Calculated properties

copper chromium disulfide (P6$_3$mc) | r²SCAN+rVV10 | volume 16.2 Å³ per atom; vs experiment: CuCrS2 (R3m): volume = 16.35 Å³/atom (300 K, diffraction)
NaCl-type tin selenide | HSE | magnetic moment 0.00 μB per atom
magnesium aluminate (Imma) | r²SCAN | volume 9.3 Å³ per atom; vs experiment: MgAl2O4 (Fd-3m): volume = 9.42 Å³/atom (diffraction)
ScZr$_3$N$_3$ (Cm), spin-orbit: if heavy | r²SCAN with the coupling to phonons | Sommerfeld coefficient γ in r2SCAN, with any correction for spin-orbit coupling 6.37 mJ/(mol K²)
NaMgAlAs2 (P3m1), temperature: 300 | Boltzmann equation in PET-MAD, on a structure that the potential relaxed and DFT didn't | mean lattice thermal conductivity at 300 K by the Boltzmann equation in a learned potential 3.76 W/(m K) | lattice thermal conductivity in its best direction at 300 K by the Boltzmann equation in a learned potential 5.09 W/(m K) | lattice thermal conductivity in its worst direction at 300 K by the Boltzmann equation in a learned potential 1.09 W/(m K) | ratio of the best direction's lattice thermal conductivity to the worst's at 300 K by the Boltzmann equation in a learned potential 4.68 | mean lattice thermal conductivity with one isotope of each element at 300 K by the Boltzmann equation in a learned potential 3.77 W/(m K) | mean width of the phonons, as a share of their frequency, at 300 K by the Boltzmann equation in a learned potential 1.97 %
La4Ge3 (I-43d), (411) surface | r²SCAN | surface energy 1.06 J/m²
Ta$_2$Ni$_4$Al (R$\bar{3}$m) | r²SCAN | magnetic moment 0.00 μB per atom
cesium telluride (P$\bar{3}$m1) | HSE06+D3 | formation energy -1.08 eV per atom; vs experiment: Cs2Te (Pnma): formation enthalpy = -363 kJ/mol (at 298.15 K, by solution calorimetry)
carbon diselenide (Cmce) | HSE06+D3 | formation energy 0.80 eV per atom
aluminum arsenate (I4$_1$md) | HSE | calculated least direct gap 3.04 eV | calculated band gap with spin-orbit coupling 3.04 eV | density 5.16 g/cm³ | energy above competing phases 72 meV/atom; vs experiment: AlAsO4 (trigonal, P3121): density = 3.25 g/cm³ (298 K)
GaSi4As (P63mc) | HSE06 with spin-orbit coupling where it matters, over all directions | electron effective mass 0.33 electron masses
LiCa$_2$Pd$_6$ (Fm$\bar{3}$m) | r²SCAN | calculated band gap 0.00 eV